First-principles data

crystal  space group  case  observed  method  remark  result
K2LiScI3Br3  Cm  -  -  r2SCAN+D3(BJ)-ATM  doubtful: it includes the strain energy of another functional's geometry  K2LiScBr6–K2LiScI6 mixing energy (I4/m endmembers as reference) 0.013 meV per atom
Ga3AlSeTe2S3  Cm  -  -  BEEF-vdW  -  density of states N(E) averaged over approximately E_F ± 0.4 eV 0.076 states/eV per atom
γ-TaNO  -  -  volume = 13.51 Å³/atom (diffraction)  MACE-MPA-0 (machine-learned potential)  -  atomic volume 14 Å³/atom
Ba2TeSe2S  P1, #1  -  -  r2SCAN  doubtful: the k-mesh, or the interpolation on it, may be too coarse  average nearest-neighbor distance ⟨d_NN⟩ 2.755 Å; average distance from Se to the nearest atom 2.508 Å; average distance from Te to the nearest atom 2.750 Å
Ca3LaFe4C4  I4mm, #107  -1% biaxial strain in the (100) plane  -  r2SCAN+SOC  -  density of states N(E) averaged over approximately E_F ± 0.4 eV 0.721 states/eV per atom; energy relative to the unstrained structure 1.909 meV per atom; mean biaxial stress (tension positive) -1.880 GPa
Mg4S2SeTe  Amm2, #38  -  -  PET-OMat-S+D3(BJ) (machine-learned potential)  without LO-TO splitting  top zone-centre optical mode 345 cm-1
Ra2SrBr6  P-62m, #189  on the lattice of Ba2SrBr6  -  r2SCAN  without LO-TO splitting  top zone-centre optical mode 152 cm-1
Li3MoO3F3  R3, #146  +1% biaxial strain in the (0001) plane  -  PET-MAD-S 1.6+D3(BJ) (machine-learned potential)  -  atomic volume 10 Å³/atom
SrO2  Immm  -  -  HSE06  -  calculated bandgap 4.2 eV
Ga2Al3PN4  R3m, #160  -  -  optB88-vdW  -  density of states N(E) averaged over approximately E_F ± 0.2 eV 0.081 states/eV per atom
Cd4Hg2S3Te3  Cm, #8  -  -  PBEsol  -  bulk elastic modulus 48 GPa
Ca6MgCd3InGa  I4mm, #107  -  -  N12  -  ΔH_f -0.3 eV per atom
K2NiF4-type dicalcium silicate  -  +3% shear strain between [001] and [100]  -  r2SCAN  without LO-TO splitting  top zone-centre optical mode 742 cm-1
V2Ag5Au3  Amm2, #38  -  -  SevenNet-0 (machine-learned potential)  doubtful: it relaxed to a cell whose proportions differ from the given one's by over 8%  ΔH_f 0.1 eV per atom
Ga4N3As  P3m1, #156  -1.5% uniaxial strain along [1-100]  -  PBEsol  -  calculated bandgap 0.0 eV
21R-silicon carbide  -  +1.2% uniaxial strain along [1-100]  unstrained SiC (21R, R3m): a = 3.079, c = 52.89 Å; unstrained SiC (phase not stated): density = 3.16 g/cm³ (ceramic, 293 K, sintered)  r2SCAN  -  length of lattice vector a 3.105 Å; c 52.82 Å; density 3.194 g/cm³; average nearest-neighbor distance ⟨d_NN⟩ 1.889 Å; minimum first-shell coordination distance d_min of Si 1.888 Å; distance from Si to its farthest first-shell neighbor 1.900 Å
ruthenium sesquisilicide  I4/mmm, #139  -  Ru2Si3 (P-4c2): volume = 13.47 Å³/atom (diffraction)  PBEsol  -  atomic volume 13 Å³/atom
Ti4RhPd  P4/mmm, #123  -  -  PBEsol  -  single-crystal elastic constant C33 205.3 GPa; single-crystal elastic constant C44 96.67 GPa; Poisson's ratio (Hill) 0.309; aggregate compressional wave velocity V_P 5.980 km/s; polycrystalline transverse sound velocity 3.143 km/s; Debye temperature from elastic wave velocities 422.5 K
Hf2SnSSe5  P3m1, #156  -  -  rVV10  -  atomic volume 26 Å³/atom
CuZr2As3  P-4m2, #115  -  -  WC  -  calculated bandgap 0.0 eV
Nb6MoRh  Cmmm, #65  -  -  PET-MAD-S 1.6 (machine-learned potential)  -  lowest optical-branch frequency at the BZ center (negative for an imaginary mode) 133.1 cm-1
A15 trichromium silicide  -  -1.2% biaxial strain in the (001) plane  -  HSE06  -  density of states N(E) averaged over approximately E_F ± 0.2 eV 0.491 states/eV per atom; energy relative to the unstrained structure 6.420 meV per atom; mean biaxial stress (tension positive) -8.097 GPa
Ti2WMoS2Se6  Pmm2, #25  +2% biaxial strain in the (010) plane  -  r2SCAN+D3(BJ)  -  density of states N(E) averaged over approximately E_F ± 0.4 eV 0.502 states/eV per atom; energy relative to the unstrained structure 9.877 meV per atom; mean biaxial stress (tension positive) 3.746 GPa
Rb2KTcO4  I-4, #82  at 10 GPa  -  r2SCAN+D3(BJ)-ATM  -  static dielectric constant κ 6
In4BP5  R3m, #160  on the lattice of Ga4BP5  -  PET-OMAD-S (machine-learned potential)  without LO-TO splitting  top zone-centre optical mode 822 cm-1
Sr3Ti2GeO9  P-3m1, #164  -  -  r2SCAN  -  atomic volume 12 Å³/atom
MgZnTe2  R3m  +1.5% biaxial strain in the (0001) plane  -  r2SCAN  -  strain perpendicular to the (0001) plane -0.946 %
BaSrPb2O6  I-42m, #121  -  -  TASK  -  electron band mass 0.29 mₑ
MnAlF5  Immm  +1.6% biaxial strain in the (100) plane  -  LDA  -  net magnetic moment μ 0.7 μB/atom
Ga5PAsSb3  R3m  +1.5% uniaxial strain along [11-20], other dimensions held  -  PBE0  -  energy relative to the unstrained structure 2.250 meV per atom; axial stress under uniaxial loading (tensile positive) 1.808 GPa
WMoSi4  P4/mmm, #123  -  -  r2SCAN  -  atomic volume 13 Å³/atom
Be2C3  Pnnm, #58  -  -  r2SCAN  -  distance from Be to its farthest first-shell neighbor 2.353 Å